Q: What does hybrid DFT (HSE06) give for the (110) surface of rock-salt SrO [Fm-3m] (3.6 Å film)?
A: The conduction band minimum below the vacuum level is 1.23 eV.
When SrO (Fm-3m) is measured, the electron affinity is 1 eV.

Task: estimate the DFT (PBE) result for the (112̄0) face of rhombohedral C2 Nb1 Si1 [R3m] (d_slab = 8.0 Å).
Answer: DOS within ~0.2 eV of E_F 0.296 states/eV per atom

Q: What does vdW-DF-cx give for the (112̄0) face of hexagonal Hf1 N2 W1 [P6̄m2] (d_slab = 5.8 Å)?
A: The DOS within ~0.2 eV of E_F is 0.667 states/eV per atom.

Q: What does DFT (PBE) give for the point defect Ag_Cd in cubic Cd1 O1 [F4̄3m] (1 out of 16)?
A: The unit-cell parameter a is 5.152 Å, the ⟨d⟩ from the doped site to its 4 NNs is 2.258 Å and the relative variation of the volume per atom is -0.114 %.

Q: What does DFT (PBEsol) give for the (001) face of CrB-type NbB (d_slab = 7.9 Å) (remark: doubtful)?
A: The DOS within ~0.2 eV of E_F is 0.294 states/eV per atom.

Task: estimate the DFT (PBE) result for the (111) face of bcc K (d_slab = 10.5 Å).
Answer: calculated band gap 0.00 eV
Measurements on bulk K (Im-3m) find a band gap of 0 eV (a metal, no gap).

Task: estimate the HSE06@PBE result for a (110) thin film of Al1 Sb1 (thickness of about 9 Å, with substitution of the outermost Sb by As).
Answer: E_vac − E_VBM 5.32 eV

Task: estimate the DFT (PBE) result for the (001) face of monoclinic Hf1 O4 Zr1 [P2₁] (d_slab = 10.5 Å).
Answer: E_vac − E_VBM 3.80 eV

Q: What does SCAN give for tetragonal Mo1 O12 Te2 W1 [P4/mmm] (remark: doubtful: it includes the strain energy of another functional's geometry)?
A: The ΔH_mix relative to W₃MoO₁₂ (P4/mmm) and Te₃MoO₁₂ (P4/mmm) is -27.92 meV/atom.

Q: What does SevenNet-l3i5 (machine-learned potential) give for a neutral Si-on-Sn antisite in Sn2GeSiO8 [C2] (24-atom cell, from the pure elements)?
A: The formation enthalpy is -4.30 eV.

Task: estimate the DFT (PBE) result for the (0001) surface of 4H-Ge [P63/mmc] (6.7 Å film, hydrogen-capped).
Answer: centre-to-centre vertical distance between the film's highest and lowest atoms other than hydrogen 4.044 Å and smallest separation between two non-hydrogen atoms 2.470 Å

Task: estimate the vdW-DF2 result for orthorhombic As2 Au1 Ba2 Pt1 [Amm2] (remark: doubtful).
Answer: DOS within ~0.4 eV of E_F 0.316 states/eV per atom

Q: What does DFT (PBEsol) give for the point defect Bi_Si in rhombohedral Si [R3̄m] (1-in-32 doping, with +1% equibiaxial strain parallel to (111))?
A: The calculated energy gap between occupied and unoccupied states is 0.000 eV.

Q: What does DFT (PBEsol) give for the (110) face of tetragonal Ge1 Si1 W1 [P4/mmm] (d_slab = 6.9 Å)?
A: The calculated band gap is 0.00 eV.

Q: What does PET-OMat-S (machine-learned potential) give for the (112̄0) face of trigonal C1 Ge4 Si3 [P3m1] (d_slab = 3.7 Å)?
A: The E_surf is 0.56 J m-2.

Q: What does rigid-ion Morse (force field) give for the (0001) face of 1T-Li₂MnO₂ (d_slab = 5.2 Å)?
A: The E_surf is 0.69 J m-2.

Task: estimate the SevenNet-0 (machine-learned potential) result for a neutral Cu interstitial in ThOS [P4/nmm] (24-atom cell, from the pure elements).
Answer: formation enthalpy 1.02 eV

Task: estimate the DFT (PBE) result for Si substituting for Ga (site 2 of 2) in CdGa2Se4 [C2] (under +1.5% of biaxial strain in the (110) plane, 10% Si).
Answer: unit-cell parameter a 8.254 Å, lattice constant b 11.14 Å, cell length c 5.895 Å, ⟨d⟩ from the doped site to its 4 NNs 2.378 Å and relative variation of the volume per atom 0.332 %

Task: estimate the DFT (r2SCAN) result for a (110) thin film of Pt1 Sn1 Te4 (thickness ≈ 11 Å, indexed as {100} in the underlying cubic cell, Hf substituted for the outermost Pt).
Answer: E_vac − E_VBM 5.05 eV

Task: estimate the DFT (PBEsol) result for the (110) surface of B2 AuZn [Pm-3m] (13.5 Å film) (remark: doubtful: it includes the strain energy of another functional's geometry).
Answer: E_surf 1.12 J m-2

Task: estimate the GFN1-xTB (tight binding) result for zinc-blende SiGe [F4̄3m].
Answer: compression modulus 76 GPa

Task: estimate the AM05 result for the (100) face of B31 RhGe (d_slab = 11.3 Å).
Answer: DOS within ~0.2 eV of E_F 0.573 states/eV per atom

Q: What does PBE+D3 give for the (100) face of β-NaFeO2-type MgSiN₂ (d_slab = 7.9 Å)?
A: The conduction band minimum below the vacuum level is 2.35 eV.

Q: What does DFT (PBEsol) give for the (111) face of L12 TiCo₃ (d_slab = 4.1 Å) (remark: doubtful)?
A: The net magnetic moment μ is 0.73 Bohr magnetons per atom.

Q: What does PBE+D3(BJ) give for a 2D slab of monoclinic Sb4 Se3 Te3 [Pm] (2 layers thick)?
A: The mean nearest-neighbor separation is 2.781 Å, the thickness between the outermost atoms is 24.24 Å and the average spacing between adjacent layers is 12.38 Å.

Task: estimate the hybrid DFT (HSE06) result for the neutral point defect V_H (site 1 of 3) in monoclinic Ba2 Co1 H6 O6 [P2₁/c] (30-site supercell) (remark: doubtful).
Answer: calculated max. energy gap near E_F 2.992 eV

Q: What does PBEsol+D3 give for a sheet of BiSbSe2Te [R-3m] (1 layer)?
A: The E_vac − E_VBM is 5.71 eV.

Q: What does DFT (PBE) give for a (112̄0) thin film of C1 W1 (with a thickness of about 9 Å)?
A: The unit-cell parameter a is 5.411 Å, the lattice constant b is 5.998 Å, the mean nearest-neighbor separation is 1.993 Å and the thickness between the outermost atoms is 8.086 Å.

Q: What does DFT (PBE) give for the (010) surface of CoFe [Amm2] (8.0 Å film)?
A: The DOS within ~0.2 eV of E_F is 0.943 states/eV per atom, the spin polarization near E_F is -71.31 % and the largest on-site spin moment is 2.829 μ_B.

Q: What does DFT (r2SCAN) give for orthorhombic Ta1 W6 [Fmmm]?
A: The V/N is 16.2 Å3/atom.

Task: estimate the DFT (PBEsol) result for the neutral point defect V_W (site 3 of 3) in monoclinic Mo2 N5 W3 [Cm] (30-atom simulation cell, with respect to the elemental phases).
Answer: formation enthalpy -1.70 eV

Q: What does DFT (PBEsol) give for the neutral point defect v_O in cubic Co1 O4 V2 [Fd3̄m] (28-site supercell) (remark: doubtful)?
A: The mean radial shift ⟨Δr⟩ of the defect's first neighbours (negative if inward) is -0.284 Å and the max. displacement of host atoms is 0.766 Å.